Calculated properties

xenotime YPO4 (space group I41/amd), on the r2SCAN structure by G₀W₀@r²SCAN -> calculated E_gap 9.26 eV; vs experimental value: optical gap = 8.55 eV (powder, 7 K, exciton peak in VUV luminescence excitation spectrum)
B3 BeSe by SCAN -> calculated E_gap 3.10 eV; vs experimental value: band gap = 4.2 eV
niningerite (MgS) by BLYP -> calculated E_gap 2.72 eV
BaHgSe2 (barium mercury selenide) (space group No. 26) by SCAN -> calculated E_gap 1.13 eV; vs experimental value: band gap = 1.56 eV (optical diffuse reflectance spectroscopy)
CsErZnTe3 (cesium erbium zinc telluride) (space group No. 63) by AM05 (remark: 4f levels left out) -> calculated E_gap 1.31 eV; vs experimental value: band gap = 2.12 eV (orthorhombic, approximate)
Cs2CdSn3Se8 (cesium cadmium tin selenide) (space group No. 19) by B3LYP (remark: it relaxed far from the starting structure) -> calculated E_gap 2.63 eV; vs experimental value: band gap = 2.16 eV (orthorhombic)
Bi2Ga4O9 (bismuth gallium oxide) (space group No. 55) by HSE06+D3 -> calculated E_gap 4.26 eV; vs experimental value: band gap = 2.75 eV (powder)
goslarite (ZnSO4·7H2O) by r²SCAN+D4 -> calculated E_gap 5.61 eV
KCu4AsS4 (space group No. 4) by BLYP (remark: it relaxed far from the starting structure) -> calculated E_gap 1.32 eV
cubic CsPbCl3 (space group No. 221) by DFT-HSE06 -> calculated E_gap 2.86 eV
Zn2PN3 (space group No. 36) by DFT-r2SCAN -> calculated E_gap 3.13 eV; vs experimental value: optical gap = 3.7 eV (at an unstated temperature, by diffuse reflectance spectroscopy, on a powder)
celestine (SrSO4) (space group No. 62) by r²SCAN0 -> calculated E_gap 9.46 eV
Ba3GeS5 (space group No. 62) by DFT-PBEsol -> calculated E_gap 2.03 eV; vs experimental value: band gap = 3.0 eV (orthorhombic, single crystal)
CsCuS6 (cesium copper sulfide) (space group No. 2), on the r2SCAN+rVV10 structure by GLLB-SC -> calculated E_gap 1.98 eV; vs experimental value: band gap = 2.2 eV
Pb2VO2(SeO3)2Cl (space group No. 4) by PBE+D3 (remark: D3 may have made this false) -> calculated E_gap 1.36 eV; vs experimental value: Pb2VO2(SeO3)2Cl (monoclinic): band gap = 2.41 eV
chalcopyrite LiInTe2 (space group I-42d) by r²SCANh -> calculated E_gap 2.44 eV; vs experimental value: band gap = 1.5 eV (tetragonal, direct)